Computed values

Compound	Space group	Case	measured	Method	Remark	Result
BiSb3Te6	-	two-dimensional crystal	-	PBE+D3(BJ)	doubtful	hole mass (harmonic mean over directions) 0.437 m_e
wurtzite zinc selenide	P63mc	+0.5% [0001] uniaxial strain	unstrained ZnSe (zinc blende, F-43m): highest zone-centre phonon 205 cm⁻¹ (powder, 300 K, Raman scattering)	PBEsol	without LO-TO splitting	top optical phonon 215 cm-1
SrFBr	P4/nmm	on the lattice of SrFCl	-	rev-vdW-DF2	-	mean electron mass 0.48 m_e
monoclinic calcium orthostannate	P21/c	-	Ca2SnO4 (Pbam): band gap 5.05 eV	PBE0	-	calculated smallest direct gap 5.014 eV
orthorhombic ZrTi3Si8	Amm2	-0.8% [010] uniaxial strain	-	PET-MAD-S 1.6 (machine-learned potential)	-	volume 14.8 Å³/atom
γ′-Fe4C	-	-	-	PBE	-	net moment 1.63 μB/atom
trigonal Ag2PbSbI	P3m1	-	-	rev-vdW-DF2	-	energy of formation -0.12 eV/atom
orthorhombic Cs2TaNbO6	Pmm2	(001)-plane biaxial strain: -2.4%	-	PBE	-	calculated band gap 1.94 eV